DFT results

Compound	Symmetry	Case	Functional	Remark	Result	experiment
cubic K3Bi	Fm-3m	-	r2SCAN meta-GGA	-	cell parameter a 8.604 angstrom	a = 8.805 Å (HT, BiF3 type, phase stable above 673 K)
B6P2AsSb3	P3m1, trigonal	neutral Sb self-interstitial, 48-atom simulation cell, with respect to the elemental phases	HSE06 hybrid DFT	doubtful: it includes the strain energy of another functional's geometry	formation enthalpy 7.29 eV	-
platinum palladium antimonide (Pt9Pd2Sb)	P4/mmm, tetragonal	neutral Pd vacancy, 24-atom simulation cell, with respect to the elemental phases	HSE06 hybrid DFT	doubtful: it includes the strain energy of another functional's geometry	formation enthalpy 0.88 eV	-
Mn-Fe-Al compound MnFe2Al3	-	(101) film, slab thickness ca. 8 Å, Miller indices {310} referred to the underlying cubic lattice	AM05	-	work function 3.86 eV	-
perovskite ScVO3	-	-	GAM	-	max. atomic spin moment ms 1.889 μB	-
barium zirconium titanium oxide (Ba2ZrTiO6)	Fm-3m, cubic	-	PBE0	-	calculated Eg 4.69 eV	Ba2ZrTiO6 (alloy, Pm-3m): band gap 3.3 eV (diffuse reflectance)
Ta-W-Ru compound Ta3WRu2	P4/mmm, tetragonal	(1 0 1) surface, 6.0-Å-thick slab	r2SCAN+SOC	doubtful: it includes the strain energy of another functional's geometry	surface energy γ 3.33 J/m²	-
Ti-Nb-Mo compound TiNbMo6	P4/mmm, tetragonal	Mn at the Mo position (site 2 of 3), 1/24 substitution	SevenNet-l3i5 (machine-learned potential)	-	substitution energy 0.16 eV	-
NiTeS2	R-3m, rhombohedral	-	r2SCAN meta-GGA	-	calculated Eg 0.00 eV	-
La3Te2S	P-3m1, trigonal	(11-20) surface, 8.6-Å-thick slab	HSE12s	-	work function 2.68 eV	-
Ni-Ag-Cu-Al compound NiAgCu2Al6	Cm, monoclinic	(0 1 0) surface, 8.2-Å-thick slab	r2SCAN meta-GGA	-	mean distance to the closest neighbouring atom 2.444 angstrom; separation of the film's two opposite outermost atomic planes 6.464 angstrom; smallest interatomic separation 2.301 angstrom	-
CaH4SeO6	C2/c, monoclinic	S at the O position (next to 2 H and 1 Se), 1/12 substitution	RS-DDH	-	calculated maximum bandgap in the neighbourhood of the Fermi energy 6.133 eV; calculated HOMO-LUMO gap 6.133 eV	-
RhNi4Cu15	P4/mmm	-	DFT (PBEsol)	-	formation energy from the elements 0.03 eV/atom	-
Al3BN2P2	P3m1, trigonal	neutral N vacancy (next to 1 B), cell size N_atoms = 32	r2SCAN meta-GGA	-	maximum atomic displacement in the host lattice 0.074 angstrom	-
magnesium cadmium mercury sulfide (MgCdHgS3)	Imm2, orthorhombic	(0 1 0) surface, 6.2-Å-thick slab	DFT (PBEsol)	-	surface energy γ 0.46 J/m²	-
scandium phosphide (Sc3P2)	Pnma, orthorhombic	-	r2SCAN+D3(BJ)-ATM	-	formation energy from the elements -1.48 eV/atom	-
4H(a)-TaSe2	-	C at the Se position (site 1 of 4), 1/32 substitution	BEEF-vdW	doubtful: the cells may differ in a second way, such as a distortion that only some of them made, so their differences needn't come from the stated change	substitution energy 2.11 eV	-
scandium selenide (Sc2Se3)	P21/m, monoclinic	(0 1 0) surface, 5.7-Å-thick slab	HSE03	-	calculated Eg^dir 1.872 eV	bulk Sc2Se3 (Fddd): band gap 2.13 eV
Ga3SeS2	-	sheet	TASK	-	calculated maximum bandgap in the neighbourhood of the Fermi energy 3.392 eV; calculated HOMO-LUMO gap 3.392 eV	-
1T-TiTe2	P-3m1	Cl substituting for Te, 1 in 18	PET-OMat-S (machine-learned potential)	doubtful: it includes the strain energy of another functional's geometry	substitution energy -1.30 eV	-
titanium molybdenum germanide (TiMo2Ge6)	C222, orthorhombic	-	HSE06 hybrid DFT	-	density of states N(E) averaged over approximately EF ± 0.4 eV 0.260 states/eV per atom	-
Fe-Pt-Pd-Ni compound Fe5PtPdNi3	P4mm, tetragonal	-	r2SCAN meta-GGA	doubtful: it includes the strain energy of another functional's geometry	formation energy from the elements -0.11 eV/atom	-
In3As2Sb	Pmm2, orthorhombic	neutral Sb-on-In antisite defect (site 3 of 4), 24-atom simulation cell, with respect to the elemental phases	vdW-DF3-opt1	doubtful: it includes the strain energy of another functional's geometry	formation enthalpy 1.40 eV	-
niobium nickel phosphide (NbNi4P2)	P42/mnm, tetragonal	(0 0 1) surface, 5.3-Å-thick slab	SOGGA	-	density of states N(E) averaged over approximately EF ± 0.2 eV 0.895 states/eV per atom	-
hexagonal GaP	-	(11-20) surface, 3.8-Å-thick slab	DFT-LDA	doubtful: it includes the strain energy of another functional's geometry	surface energy γ 0.80 J/m²	GaP (zinc-blende, F-43m): surface energy 1.9 J/m² ((110) face)
scandium silicide (Sc5Si3)	P63/mcm, hexagonal	Ti at the Sc position (8-fold site), 1/30 substitution	HISS	-	density of states N(E) averaged over approximately EF ± 0.4 eV 0.410 states/eV per atom	-
In3NP2	Cm, monoclinic	neutral N vacancy (site 1 of 2), 36-atom simulation cell, with respect to the elemental phases	r2SCAN+rVV10	-	formation enthalpy 1.26 eV	-
RbBr2Cl	Cm, monoclinic	(0 1 0) surface, 10.2-Å-thick slab	DFT (PBEsol)	-	VBM depth below vacuum 6.29 eV	-
Y-Pt-Ag-In compound Y3Pt2AgIn3	P-62m, hexagonal	(10-10) surface, 20.0-Å-thick slab	WC	doubtful: it includes the strain energy of another functional's geometry	surface energy γ 1.47 J/m²	-
magnesium zirconium antimonide (MgZrSb)	I4/mmm, tetragonal	(0 0 1) surface, 14.7-Å-thick slab	DFT (PBEsol)	-	density of states N(E) averaged over approximately EF ± 0.2 eV 0.489 states/eV per atom	-
Ti-W-Ir compound Ti6WIr5	Cmmm, orthorhombic	neutral Ir vacancy (site 1 of 3), 36-atom simulation cell, with respect to the elemental phases	PET-OMat-S (machine-learned potential)	-	formation enthalpy 2.10 eV	-
InGeS3	P-31m	sheet, 1 layer	HSE06+D3	-	cleavage energy Ecl 0.20 J/m²	-